Computed values

La₂YNi (P4mm) by BEEF-vdW → density of electronic states g(E) within roughly 0.4 eV on either side of the Fermi level 1.384 states/eV per atom
(1 0 0)-oriented Al₅NP₃As surface (Imm2), 3.8 Å thick film by HSE12s (remark: doubtful: it includes the strain energy of another functional's geometry) → specific surface energy 0.77 J/m²
Ca₂Sn₃O₈ (C2/m), Ga atom occupying a Sn lattice site (GaSn) (site 1 of 2), 1/6 substitution by BEEF-vdW (remark: doubtful: it includes the strain energy of another functional's geometry) → substitution energy E_sub 1.59 eV
Cd5ZnS6 (R3), I substituting for S (site 4 of 4), 1 in 12 by GGA-PBEsol → substitution energy E_sub 1.35 eV
Co₂Ag₃Al₃ (Cm) by r²SCAN (remark: doubtful) → formation enthalpy -0.03 eV atom⁻¹
ScRuPtSn (I-4m2), (100) surface, 4.3 Å film by r2SCAN+SOC → density of electronic states g(E) within roughly 0.2 eV on either side of the Fermi level 0.342 states/eV per atom
(1 0 0)-oriented Sc₅Al₃ surface (I4/mmm), 10.9 Å thick film by r2SCAN+rVV10 → work function Φ 3.57 eV
MnCoGe (P6₃/mmc), Pb atom occupying a Ge lattice site (PbGe), 1/12 substitution by GGA-PBEsol → cell length a 4.056 angstrom, length of lattice vector c 5.059 angstrom, average distance from the dopant site to its 11 nearest neighbors 2.644 angstrom, relative change in volume per atom 2.445 %
(101̄0)-oriented Zr₃Ir₂AuAl₃ surface (P6̄2m), 6.3 Å thick film by r²SCAN → density of electronic states g(E) within roughly 0.2 eV on either side of the Fermi level 0.791 states/eV per atom
(0 1 0)-oriented Mn₂B surface (Fddd), 5.3 Å thick film by GGA-PBEsol (remark: doubtful) → net magnetization 0.78 Bohr magnetons per atom
Zr₆AlGaP (P6̄) by PET-OMat-S (machine-learned potential) → Voigt–Reuss–Hill shear modulus 55.11 GPa, E_Hill 142.1 GPa, Γ-point frequency of the computational cell's topmost phonon branch 364.5 1/cm, mixing enthalpy with respect to P6̄2m Zr₆Al₂P and P6̄2m Zr₆Ga₂P 0.291 meV per atom, ν_H 0.289, polycrystalline P-wave velocity 5.489 km s⁻¹
Y₂InGaAl₄ (P4/mmm) by HSEsol → density of electronic states g(E) within roughly 0.4 eV on either side of the Fermi level 0.281 states/eV per atom, mixing enthalpy with respect to P4/mmm YGaAl₂ and P4/mmm YInAl₂ 2.375 meV per atom
(1 0 0)-oriented Nb₅Pd₂ surface (I4/mmm), 4.9 Å thick film by r2SCAN+SOC (remark: doubtful: it includes the strain energy of another functional's geometry) → specific surface energy 2.39 J/m²
PbSnSSe (Pm), two-dimensional (2D) nanosheet, N = 2 layers by HSE (remark: doubtful) → ionization potential (IP) 5.27 eV
RhAg2F8 (C2/m) by SevenNet-0 (machine-learned potential) → wavenumber of the lowest-lying optical phonon at the Brillouin zone centre (negative if imaginary) 25.34 1/cm
ScNbO₄ (I4₁/a) by r²SCAN → photon energy at which the absorption coefficient reaches 10 μm⁻¹ 4.253 eV, reflectance at 589 nm 17.06 %, real refractive index (589 nm) 2.408, 589 nm extinction coefficient 0.000, real refractive index (193 nm) 2.944, 193 nm extinction coefficient 1.296
(0 0 1)-oriented RhAg₈ surface (I4/mmm), 6.1 Å thick film by r²SCAN → average nearest-neighbour interatomic distance 2.812 angstrom, extent of the slab's atomic coordinates along the surface normal 4.136 angstrom, closest atom–atom distance 2.803 angstrom
Ba₃Pb₅ (Cmcm), Ag atom occupying a Pb lattice site (AgPb) (11-fold site), 1/20 substitution by r²SCAN → density of electronic states g(E) within roughly 0.4 eV on either side of the Fermi level 0.500 states/eV per atom
Mg₆Pd₅Sn (C2/m), neutral Pd-site vacancy (VPd) (site 3 of 3), 24-atom supercell by OFR2 → density of electronic states g(E) within roughly 0.4 eV on either side of the Fermi level 0.350 states/eV per atom
Fe₃Pt₄Ni₂ (C2/m) by HSE12s → density of electronic states g(E) within roughly 0.2 eV on either side of the Fermi level 0.292 states/eV per atom, spin polarization P close to the Fermi level -19.86 %, maximum spin magnetic moment on a single atom 3.832 μB
(0001)-oriented Ca₄Pt₃ surface (R3̄m), 7.9 Å thick film by MS-B86bl → density of electronic states g(E) within roughly 0.2 eV on either side of the Fermi level 0.300 states/eV per atom
Ga₃BN₂P₂ (P3m1), neutral N-site vacancy (VN) (next to 4 Ga), 32-atom supercell by r²SCAN → average outward displacement of the defect's nearest neighbors -0.148 angstrom, maximum host-atom displacement 0.676 angstrom
r-BN (R3m), neutral He interstitial, 50-atom cell by HSE → calculated widest band gap in the vicinity of the Fermi level 5.429 eV, calculated E_LUMO − E_HOMO 5.429 eV [measured: undoped BN (3-layer polytype, R3m): optical gap 5.95 eV (8 K, micro-photoluminescence)]
(0 1 0)-oriented FeAsSe surface (P2₁/c), 8.7 Å thick film by HSE → electron affinity χ 4.36 eV